According to EAM (force field), monoclinic W4Ta3 (C2/m) has an isotropic shear modulus μ (Hill approximation) of 111.9 GPa and a VRH Young's modulus of 292.9 GPa.
At the SevenNet-0 (machine-learned potential) level, orthorhombic ordered Na0.5Li0.5TaO3 (Pmm2) shows an isotropic shear modulus μ (Hill approximation) of 71.50 GPa and a VRH Young's modulus of 185.7 GPa.
According to SevenNet-0+D3(BJ) (machine-learned potential), monoclinic ordered Cd0.5Zn0.5Cl2 (P2/m) has an isotropic shear modulus μ (Hill approximation) of 9.90 GPa, a VRH Young's modulus of 25.63 GPa and a Poisson's ratio (Voigt–Reuss–Hill average) of 0.294.
According to PET-OMat-S (machine-learned potential), orthorhombic CsBaBr3 (Pnma) has an isotropic shear modulus μ (Hill approximation) of 4.99 GPa, a VRH Young's modulus of 13.31 GPa, a Poisson's ratio (Voigt–Reuss–Hill average) of 0.333, a longitudinal wave speed c_L in a polycrystal of 2.364 km/s, a transverse sound velocity v_t of the polycrystalline aggregate of 1.182 km/s and a Θ_D (elastic) of 109.1 K.
At the SevenNet-0 (machine-learned potential) level, rhombohedral ordered Mg0.8Zn0.2O (R-3m) shows an isotropic shear modulus μ (Hill approximation) of 80.74 GPa, a VRH Young's modulus of 203.6 GPa, a C11 of 264.1 GPa, a C12 of 86.57 GPa, a C13 of 76.02 GPa and a C33 of 271.7 GPa.
According to MACE-MPA-0 (machine-learned potential), cubic Li2LaSn (Fm-3m) has an isotropic shear modulus μ (Hill approximation) of 36.60 GPa, a VRH Young's modulus of 89.04 GPa, a C11 of 109.2 GPa, a C12 of 23.81 GPa, a C44 of 33.01 GPa and a Poisson's ratio (Voigt–Reuss–Hill average) of 0.216.
At the PET-OMat-S (machine-learned potential) level, cubic Ti4Ir7Ge6 (Im-3m) shows an isotropic shear modulus μ (Hill approximation) of 85.55 GPa, a VRH Young's modulus of 223.9 GPa, a C11 of 325.1 GPa, a C12 of 130.3 GPa, a C44 of 78.47 GPa and a Poisson's ratio (Voigt–Reuss–Hill average) of 0.309.
According to MACE-MPA-0 (machine-learned potential), tetragonal ordered Ba0.5Sr0.5TaO3 (P4/mmm) has an isotropic shear modulus μ (Hill approximation) of 71.36 GPa, a VRH Young's modulus of 187.9 GPa, a C11 of 321.6 GPa, a C12 of 97.20 GPa, a C13 of 95.67 GPa and a C33 of 320.3 GPa.
At the DFT (PBE) level, tetragonal CaCdPF (P4/nmm) shows an isotropic shear modulus μ (Hill approximation) of 22.26 GPa, a VRH Young's modulus of 58.98 GPa, a C11 of 119.2 GPa, a C12 of 28.63 GPa and a C13 of 35.33 GPa.
At the PET-MAD-S 1.6 (machine-learned potential) level, trigonal Ga3Al3N5P (P3m1) shows an isotropic shear modulus μ (Hill approximation) of 84.80 GPa, a VRH Young's modulus of 217.1 GPa, a C11 of 273.7 GPa, a C12 of 112.3 GPa, a C13 of 92.31 GPa and a C33 of 344.3 GPa.
According to PET-OMat-S (machine-learned potential), cubic Ni3HgC (Pm-3m) has an isotropic shear modulus μ (Hill approximation) of 55.27 GPa, a VRH Young's modulus of 151.1 GPa, a C11 of 296.6 GPa, a C12 of 136.0 GPa and a C44 of 42.87 GPa.
According to PET-OMat-S (machine-learned potential), orthorhombic Nb2ZrMoO8 (Pmm2) has an isotropic shear modulus μ (Hill approximation) of 111.1 GPa, a VRH Young's modulus of 276.9 GPa, a Poisson's ratio (Voigt–Reuss–Hill average) of 0.246, a longitudinal wave speed c_L in a polycrystal of 7.184 km/s, a transverse sound velocity v_t of the polycrystalline aggregate of 4.167 km/s and a Θ_D (elastic) of 622.1 K.
According to GFN1-xTB (tight binding), cubic ordered AlAs0.75P0.25 (P-43m) has an isotropic shear modulus μ (Hill approximation) of 30.47 GPa, a VRH Young's modulus of 79.69 GPa, a C11 of 95.29 GPa, a C12 of 56.05 GPa, a C44 of 40.92 GPa and a Poisson's ratio (Voigt–Reuss–Hill average) of 0.308.
According to MACE-MPA-0 (machine-learned potential), Cd2SnGeO6 (R3) has an isotropic shear modulus μ (Hill approximation) of 74.52 GPa, a VRH Young's modulus of 192.3 GPa, a C11 of 298.2 GPa, a C12 of 133.2 GPa, a C13 of 91.95 GPa and a C33 of 192.2 GPa.
According to MACE-MPA-0 (machine-learned potential), 2H-aluminium nitride has an isotropic shear modulus μ (Hill approximation) of 107.5 GPa, a VRH Young's modulus of 267.8 GPa, a C11 of 360.7 GPa, a C12 of 133.0 GPa, a C13 of 90.21 GPa and a C33 of 262.5 GPa. Experiment gives it a shear modulus of 131 GPa (ceramic, average over several tests, plate impact tests), a Young's modulus of 350 GPa (typical value), a C11 of 402.5 GPa (wurtzite), a C12 of 148.5 GPa (single crystal, ultrasonic pulse-echo), a C13 of 100 GPa (wurtzite, 300 K) and a C33 of 389 GPa.
According to PET-MAD-S 1.6 (machine-learned potential), CsCl-type CsBr (Pm-3m) has an isotropic shear modulus μ (Hill approximation) of 9.86 GPa, a VRH Young's modulus of 23.80 GPa, a C11 of 29.68 GPa, a C12 of 5.51 GPa, a C44 of 8.60 GPa and a Poisson's ratio (Voigt–Reuss–Hill average) of 0.208. In experiments on it, the shear modulus is 8.6 GPa, the Young's modulus is 22.4 GPa (polycrystal, 293 K, Hill average computed from single-crystal elastic constants), the C11 is 30.63 GPa (CsCl type, single crystal, 298 K, adiabatic), the C12 is 8.4 GPa (CsCl structure, single crystal, 298 K, adiabatic, ultrasonic), the C44 is 7.5 GPa (single crystal, 293 K, ultrasonic) and the Poisson's ratio is 0.266 (polycrystal, 293 K, Hill average computed from single-crystal elastic constants).
According to MACE-MPA-0+D3(BJ) (machine-learned potential), rhombohedral ZnSiN2 (zinc silicon nitride) (R3m) has an isotropic shear modulus μ (Hill approximation) of 89.31 GPa, a VRH Young's modulus of 229.6 GPa, a C11 of 314.5 GPa, a C12 of 113.7 GPa, a C13 of 87.65 GPa and a C33 of 401.0 GPa.
At the MACE-MPA-0 (machine-learned potential) level, tetragonal In6AlBN8 (P-42m) shows an isotropic shear modulus μ (Hill approximation) of 57.62 GPa, a VRH Young's modulus of 151.0 GPa, a C11 of 176.8 GPa, a C12 of 108.1 GPa, a C13 of 110.1 GPa and a C33 of 182.2 GPa.
According to r2SCAN+D4, cubic CsKTe (F-43m) (on the lattice of CsKSe) has an isotropic shear modulus μ (Hill approximation) of 1.44 GPa, a VRH Young's modulus of 4.25 GPa, a C11 of 30.56 GPa, a C12 of 23.93 GPa and a C44 of 0.76 GPa.
According to DFT (PBE), hexagonal diamond elemental silicon (P63/mmc) has an isotropic shear modulus μ (Hill approximation) of 61.83 GPa, a VRH Young's modulus of 150.6 GPa, a total energy with respect to the diamond structure of 11.01 meV/atom, a Poisson's ratio (Voigt–Reuss–Hill average) of 0.218 and an empirical Vickers hardness estimate of 9.336 GPa. As measured, Si (Fd-3m) has a shear modulus of 64.1 GPa, a Young's modulus of 165 GPa, a Poisson's ratio of 0.279 and a microindentation hardness of 1150 kgf/mm², or 11.28 GPa.
According to DFT (PBE), trigonal Cs4IrPtF12 (P-3m1) has an isotropic shear modulus μ (Hill approximation) of 6.30 GPa, a VRH Young's modulus of 16.65 GPa, a C11 of 33.43 GPa, a C12 of 14.66 GPa, a C13 of 8.70 GPa and a C33 of 18.33 GPa.
At the EAM (force field) level, ω-Zr (P6/mmm) shows an isotropic shear modulus μ (Hill approximation) of 27.60 GPa, a VRH Young's modulus of 75.76 GPa, a C11 of 160.5 GPa, a C12 of 93.28 GPa, a C13 of 49.24 GPa and a C33 of 187.5 GPa. In experiments on Zr (P6/mmm), the shear modulus is 45.1 GPa (ultrasonic interferometry at 6.9-10.9 GPa) and the Young's modulus is 118.3 GPa (ultrasonic velocities).
At the MACE-MPA-0 (machine-learned potential) level, tetragonal NaP (sodium monophosphide) (P4/mmm) shows an isotropic shear modulus μ (Hill approximation) of 21.89 GPa, a VRH Young's modulus of 55.92 GPa, a C11 of 73.00 GPa, a C12 of 19.93 GPa, a C13 of 22.53 GPa and a C33 of 106.8 GPa.
At the PET-MAD-S 1.6 (machine-learned potential) level, trigonal InGaAlSb3 (P3m1) shows an isotropic shear modulus μ (Hill approximation) of 25.28 GPa, a VRH Young's modulus of 64.30 GPa, a C11 of 83.90 GPa, a C12 of 32.15 GPa, a C13 of 22.96 GPa and a C33 of 98.97 GPa.
According to EAM (force field), L12 PdNi3 (Pm-3m) has an isotropic shear modulus μ (Hill approximation) of 62.60 GPa, a VRH Young's modulus of 165.8 GPa, a C11 of 204.1 GPa, a C12 of 133.6 GPa, a C44 of 91.95 GPa and a Poisson's ratio (Voigt–Reuss–Hill average) of 0.324.
According to SevenNet-l3i5 (machine-learned potential), orthorhombic Cd2HfO4 (Pbam) has an isotropic shear modulus μ (Hill approximation) of 43.24 GPa and a VRH Young's modulus of 114.7 GPa.
According to SevenNet-0 (machine-learned potential), hexagonal CaCuSi (P-62m) has an isotropic shear modulus μ (Hill approximation) of 29.21 GPa, a VRH Young's modulus of 77.59 GPa, a C11 of 103.5 GPa, a C12 of 52.97 GPa, a C13 of 63.16 GPa and a C33 of 114.5 GPa.
According to MACE-MPA-0 (machine-learned potential), monoclinic Fe3CoNi8 (P2/m) has an isotropic shear modulus μ (Hill approximation) of 101.2 GPa and a VRH Young's modulus of 260.8 GPa.
At the MACE-MPA-0 (machine-learned potential) level, Ti3Ag (Pm-3m) shows an isotropic shear modulus μ (Hill approximation) of 17.40 GPa, a VRH Young's modulus of 49.62 GPa, a C11 of 114.8 GPa, a C12 of 109.3 GPa, a C44 of 45.76 GPa and a Poisson's ratio (Voigt–Reuss–Hill average) of 0.426.
According to optB88-vdW, 1T-PtSe2 (P-3m1) (remark: doubtful: it relaxed to a cell whose proportions differ from the given one's by over 8%) has an isotropic shear modulus μ (Hill approximation) of 27.14 GPa, a VRH Young's modulus of 67.27 GPa, a C11 of 157.1 GPa, a C12 of 50.26 GPa, a C13 of 27.31 GPa and a C33 of 25.04 GPa. In experiments on PtSe2 (layered, P-3m1), the C33 is 31.8 GPa (film, low-frequency Raman and coherent phonon spectroscopy).
According to SevenNet-0 (machine-learned potential), HfTa3C4 (Pm-3m) has an isotropic shear modulus μ (Hill approximation) of 137.1 GPa, a VRH Young's modulus of 359.6 GPa, a C11 of 614.5 GPa, a C12 of 169.0 GPa, a C44 of 98.00 GPa and a Poisson's ratio (Voigt–Reuss–Hill average) of 0.311.
According to PET-OMat-S+D3(BJ) (machine-learned potential), monoclinic Cs6ZnSnSe6 (Cm) has an isotropic shear modulus μ (Hill approximation) of 5.36 GPa and a VRH Young's modulus of 14.34 GPa.